Calculated properties

According to DFT-PBEsol, the Te_As defect (next to 2 Al and 2 Ga) in GaAl2As3 (Imm2) (1 in 15) has a lattice parameter along the a axis of 4.044 Å, a unit-cell edge length b of 12.11 Å, a length of lattice vector c of 5.689 Å, a mean distance between the dopant and its 4 nearest neighbours of 2.699 Å and an atomic volume change ΔΩ/Ω0 of 1.613 %. According to DFT-PBE, the (100) surface of SnSiO4 (I-4) (7.9 Å film) has a γ_surf of 0.42 J m⁻². According to DFT (LDA), elemental silicon(110) (5.8 Å film, hydrogen-capped) has an EA of 3.57 eV. At the DFT-PBEsol level, Na3Ag5Se4 (P-43m) shows an average volume per atom of 21.8 Å³/atom. At the revTPSS level, a 2D form of lead monosulfide shows a hole effective mass (harmonic mean over directions) of 0.175 m0. At the DFT-r2SCAN level, Ba2SrCaTi4O12 (I4/mmm) (remark: doubtful: it includes the strain energy of another functional's geometry) shows a ΔEf of -3.41 eV per atom. At the PET-OMat-S (machine-learned potential) level, the Cu_Fe (q = 0) defect in copper iron diselenide (P-42m) (32-atom cell, from the pure elements) shows an energy of formation of -0.12 eV. According to MS2, the Se_Te (q = 0) defect (site 1 of 2) in a sheet of Al8Te4SeS3 (32-atom cell) has an ionisation energy of 5.49 eV. According to HSEsol, MgCdS2(11-20) (R3m) (6.1 Å film) has an ionisation energy of 6.77 eV. According to DFT-PBEsol, the (110) surface of AuCu2Sn3 (C2/m) (12.4 Å film) has a calculated energy band gap of 0.00 eV. At the DFT-PBE level, SiTiN2(11-20) (R-3m) (8.3 Å film) shows a mean nearest-neighbour (NN) spacing of 1.939 Å, a distance between the top and bottom atomic planes of the slab of 7.064 Å and a shortest interatomic distance of 1.835 Å. According to DFT (LDA), Se2S (C2) (remark: doubtful: the cell and its end members may not have kept one structure) has a ΔH_mix from the P3221 end members Se and S of 22.21 meV per atom. At the r²SCAN+D3(BJ) level, a 2D form of β-gallium monosulfide (P63/mmc) (1 layer) shows an ionisation energy of 6.60 eV. In experiments on GaS (P63/mmc), the ionisation energy is 6.5 eV. According to DFT (LDA), the (100) surface of AlH3 (Pnnm) (8.1 Å film) has an EA of 3.20 eV. At the DFT-r2SCAN level, CoAl5 (P2/m) shows a D(E) averaged from about 0.4 eV below to about 0.4 eV above EF of 0.374 states/eV per atom. According to DFT-PBE, the C_N defect (site 3 of 6) in ScAlN2 (P3m1) (1 in 18) has a calculated largest Eg near the Fermi energy of 2.482 eV and a calculated HOMO-LUMO energy gap ΔEHL of 0.000 eV. According to DFT-PBE, zinc metaphosphate(001) (C2/c) (7.1 Å film) has a mean nearest-neighbour (NN) spacing of 1.584 Å, a distance between the top and bottom atomic planes of the slab of 8.880 Å and a shortest interatomic distance of 1.483 Å. According to DFT-r2SCAN, the Nb_Ti (q = 0) defect (site 1 of 3) in Ti5NbN6 (C2/m) (36-atom cell) has a D(E) averaged from about 0.4 eV below to about 0.4 eV above EF of 0.409 states/eV per atom. According to vdW-DF-C09, a 2D form of ScSbSeTe2 (R3m) (3 layers) (remark: doubtful) has a D(E) averaged from about 0.2 eV below to about 0.2 eV above EF of 0.225 states/eV per atom. At the r²SCAN+rVV10 level, a 2D form of thallium monoiodide (Cmcm) (3 layers) shows a cleavage energy of 0.37 J m⁻². According to r²SCAN+rVV10, a neutral N vacancy (next to 5 Hf and 1 Zr) in Hf4ZrN5 (I4/m) (30-atom cell) has a D(E) averaged from about 0.4 eV below to about 0.4 eV above EF of 0.308 states/eV per atom. According to DFT-r2SCAN, a 2D form of indium monoiodide (Cmcm) (1 layer) has an ionisation energy of 5.07 eV. According to PET-OMAD-S (machine-learned potential), HfMoAs4(010) (Cm) (5.0 Å film) has a γ_surf of 1.58 J m⁻². According to rev-vdW-DF2, WMoSeTe3 (Pm) has an average volume per atom of 24.3 Å³/atom. According to DFT-r2SCAN, the O_N defect (site 2 of 2) in InAlN2 (Pna21) (12.5% O) has a lattice parameter along the a axis of 5.714 Å, a unit-cell edge length b of 6.711 Å, a length of lattice vector c of 5.391 Å, a mean distance between the dopant and its 2 nearest neighbours of 1.852 Å and an atomic volume change ΔΩ/Ω0 of 1.489 %. According to PBE+D3(BJ), the Fe_Mo defect in WMoS4 (P-3m1) (1 in 8) has a total spin moment per cell of 2 μ_B and a largest single-site spin moment (m_max) of 1.758 μ_B. According to DFT-PBEsol, zinc monosulfide (P42/mnm) has a calculated energy band gap of 2.24 eV. As measured, ZnS (zinc-blende, F-43m) has a band gap of 3.67 eV (298 K, direct, optical absorption). According to DFT-r2SCAN, vacancy-ordered double perovskite rubidium hexabromotellurate(IV) (Fm-3m) has a lattice parameter along the a axis of 10.86 Å. When it is measured, a = 10.774 Å (synchrotron powder X-ray diffraction). According to DFT-PBEsol, TiCrO4(100) (Cmmm) (9.6 Å film) has an electron work function of 6.30 eV. According to PET-OMat-S (machine-learned potential), the Va_As (q = 0) defect (next to 4 In) in InGaAs2 (R3m) (32-atom cell, from the pure elements) has an energy of formation of 1.96 eV. According to PET-MAD-S 1.6 (machine-learned potential), PtCuAl3 (P3m1) has an average volume per atom of 15.4 Å³/atom. At the PET-MAD-S 1.6 (machine-learned potential) level, L21 ScAu2In shows an average volume per atom of 19.3 Å³/atom. Measurements on it find a volume of 18.73 Å³/atom (diffraction).